## zinc oxide (space group I4/m)
r2SCAN meta-GGA results
V/N: 14.0 Å³/atom
observed: ZnO (P63mc): volume 11.90 Å³/atom (293 K, diffraction)

## NbCrPt2 (space group P4/mmm)
r2SCAN meta-GGA results
average Bader volume of Nb: 12.9 Å^3
average Bader volume of Cr: 10.6 Å^3
average Bader volume of Pt: 18.7 Å^3